Calculated properties

rVV10 run on Ge1 S7 Sb1 Sc3 (P3m1, No. 156) finished: average volume per atom = 22.2 Å³/atom
revTPSS run on ordered TiSi0.625Ge0.375 (Cm, No. 8) finished: average volume per atom = 15.0 Å³/atom
GGA-PBE run on Fe1 Ni2 Pt1 (Pmm2, No. 25), ε_biax = -1.5% in the (001) plane finished: average volume per atom = 12.3 Å³/atom
vdW-DF run on Au5AgSn6 (P-3m1) finished: average volume per atom = 26.2 Å³/atom
r²SCAN+D3(BJ) run on Cl4 Zr1 (P2/c, No. 13), under 3 GPa finished: average volume per atom = 23.8 Å³/atom [measured: Cl4 Zr1 (P2/c) at ambient pressure: volume = 27.82 Å³/atom (diffraction)]
GFN1-xTB (tight binding) run on ordered W0.75Mo0.25SSe (Pm, No. 6), under uniaxial strain of -1.5% in the [010] direction finished: average volume per atom = 17.8 Å³/atom
optB88-vdW run on N6 Nb5 Zr1 (Cmmm, No. 65) finished: average volume per atom = 11.3 Å³/atom
Tersoff (force field) run on ordered Si0.375Ge0.625 (Cm, No. 8), ε_biax = +1.5% in the (001) plane finished: average volume per atom = 22.1 Å³/atom
GGA-PBE run on Ba1 O6 Sn1 Sr1 Zr1 (F-43m, No. 216) finished: average volume per atom = 14.7 Å³/atom
MACE-MPA-0 (machine-learned potential) run on MnSn2 (Fddd) (remark: not the ground state) finished: average volume per atom = 20.3 Å³/atom [measured: MnSn2 (I4/mcm): volume = 19.94 Å³/atom (157 K, diffraction)]
PET-OMAD-S+D3(BJ) (machine-learned potential) run on Br1 S1 Sb1 (Pnma, No. 62), ε_biax = +1% in the (010) plane finished: average volume per atom = 24.3 Å³/atom [measured: unstrained Br1 S1 Sb1 (Pnma): volume = 26.18 Å³/atom (diffraction)]
PBEsol+D3(BJ) run on Al1 Ba1 Ga1 (P-6m2, No. 187) finished: average volume per atom = 28.0 Å³/atom
CHGNet 0.3.0+D3(BJ) (machine-learned potential) run on C2 K2 Pt1 (P-3m1, No. 164) finished: average volume per atom = 23.0 Å³/atom
GGA-PBEsol run on Al1 O6 Sb2 Ti1 (Pmm2, No. 25), under 7.5 GPa finished: average volume per atom = 11.2 Å³/atom
GGA-PBEsol run on SiGe (Cm) finished: average volume per atom = 21.4 Å³/atom
GGA-PBE run on Cl3 H1 Rb4 (P4/mmm, No. 123), ε_biax = -1% in the (100) plane finished: average volume per atom = 35.2 Å³/atom